At the HSE06 level, a sheet of MnSnS4 (P2/m) (2 layers) (remark: doubtful) shows a CBM depth below vacuum of 5.86 eV.
According to HSE06, Tl2HSBr (P21/m) has a formation energy per atom of -0.55 eV/atom.
At the SOGGA level, a (11-20)-oriented AgScTe2 surface (P-3m1) (10.4 Å slab) shows a valence band maximum below the vacuum level of 5.07 eV.
According to r2SCAN+D3(BJ), Al2Ga2PAs3 (Pmm2) has a formation energy per atom of -0.54 eV/atom.
According to rMS-RPBEl, a neutral Sn vacancy in a sheet of MgSnAt4 (36-atom cell, from the pure elements) (remark: doubtful: it includes the strain energy of another functional's geometry) has a defect formation energy of 1.72 eV.
According to HISS+SOC, ZnHgMg2S4 (I-42m) has a calculated bandgap energy of 3.24 eV.
At the r2SCAN50 level, an antimony substitutional on germanium (SbGe) in orthorhombic CuGeO3 (x_Sb = 12.5%) (remark: not the ground state; doubtful) shows a calculated widest DOS gap near the Fermi level E_F of 3.494 eV. Measurements on undoped CuGeO3 (orthorhombic chain germanate, Pmma) find a band gap of 3.5 eV (optical absorption).
According to r2SCAN+SOC, a gold substitutional on zinc (AuZn) (site 3 of 3) in Zn4PdCa2Si3 (P-4m2) (1 out of 12) (remark: doubtful: it includes the strain energy of another functional's geometry) has an energy of substitution of -0.38 eV.
According to PBEsol, a neutral zinc self-interstitial (Zn_i) in Ga3Zn8Sr3 (P-1) (28-atom supercell, elemental reference states) has a defect formation energy of -0.09 eV.
At the SevenNet-l3i5 (machine-learned potential) level, a neutral lithium interstitial (Li_i) in Pm2O3 (P-3m1) (Pm-rich case, periodic cell with 30 atoms) shows a defect formation energy of 1.26 eV.
At the EAM (force field) level, Al4Ag3 (R-3m) (remark: doubtful: it relaxed to a cell whose proportions differ from the given one's by over 8%) shows a polycrystalline shear modulus in the Voigt-Reuss-Hill approximation of 29.67 GPa, an isotropic Young's modulus in the Voigt–Reuss–Hill (VRH) scheme of 80.85 GPa, an elastic stiffness coefficient c11 of 143.2 GPa, an elastic stiffness coefficient c12 of 79.18 GPa, an elastic stiffness coefficient c13 of 72.17 GPa and an elastic stiffness coefficient c33 of 147.7 GPa.
At the r2SCAN+D3(BJ)-ATM level, a neutral titanium vacancy defect (VTi) (next to 2 Al, 2 Mo and 8 Ti) in Al3MoTi4 (Cm) (32-atom supercell, elemental reference states) shows a defect formation energy of 2.75 eV.
At the MS-B86bl level, the (010) surface of TiTa2Mo (Immm) (9.2 Å film) shows an electron work function of 4.58 eV.
At the vdW-DF2 level, a sheet of ScI3 (R-3) (1 layer) (remark: doubtful: it includes the strain energy of another functional's geometry) shows a formation energy per atom of -1.51 eV/atom.
According to HSE06, a neutral vanadium vacancy defect (Va_V) (15-fold site) in V5P3 (P6_3/mcm) (P-rich case, periodic cell with 32 atoms) (remark: doubtful: it includes the strain energy of another functional's geometry) has a defect formation energy of 0.31 eV.
At the MACE-MPA-0 (machine-learned potential) level, Ag2K2GeSe4 (Fddd) shows a formation energy per atom of -0.65 eV/atom.